First-principles data

1. Ge$_4$HfSi$_4$Ti$_3$ (space group C2): r2SCAN V/N 15.4 Å^3/atom
2. intermetallic TaMo$_3$ (space group P2/m): AM05 V/N 15.8 Å^3/atom
3. CdZnO2 (space group P-4m2): PBE V/N 14.2 Å^3/atom
4. Al$_2$AsGaSb$_2$ (space group Imm2): r2SCAN V/N 27.1 Å^3/atom
5. TiWO$_5$ (titanium tungsten oxide) (space group Amm2), under biaxial strain of +1.2% in the (001) plane: PBEsol V/N 13.2 Å^3/atom
6. Pb$_2$HfSnO$_6$ (lead hafnium tin oxide) (space group I4mm): MACE-MPA-0+D3(BJ) (machine-learned potential) V/N 14.1 Å^3/atom
7. Ta3V8W (space group R3m), +1.2% biaxial strain in the (0001) plane: PET-OMat-S (machine-learned potential) V/N 15.1 Å^3/atom
8. PtSn4 (space group Ccce), -1.5% biaxial strain in the (001) plane: LDA V/N 22.5 Å^3/atom [measured: unstrained PtSn4 (Ccce): volume 23.39 Å³/atom (diffraction)]
9. CGe$_2$O$_6$ (space group C2): PET-MAD-S 1.6 (machine-learned potential) V/N 11.1 Å^3/atom
10. HfTi$_2$V$_3$N$_6$ (hafnium titanium vanadium nitride) (space group C2/m), uniaxial [001] strain of -2%: PET-OMAD-S (machine-learned potential) V/N 9.1 Å^3/atom
11. GeSi$_6$ (space group R3m): Tersoff (force field) V/N 20.4 Å^3/atom
12. GeSi5N8 (space group Pm): optB88-vdW V/N 10.9 Å^3/atom
13. Ni$_3$ZnO$_4$ (nickel zinc oxide) (space group Pm$\bar{3}$n): SevenNet-0 (machine-learned potential) V/N 10.3 Å^3/atom
14. Ti3GeO8 (space group Cm), +1.5% biaxial strain in the (100) plane: GFN1-xTB (tight binding) (remark: doubtful: it relaxed to a cell whose proportions differ from the given one's by over 8%) V/N 10.4 Å^3/atom
15. CuBiSe$_2$ (copper bismuth selenide) (space group R3m): LDA V/N 25.4 Å^3/atom
16. Mo$_2$Se$_2$Te$_6$WZr (space group Pm), under 8 GPa: r²SCAN+rVV10 V/N 22.3 Å^3/atom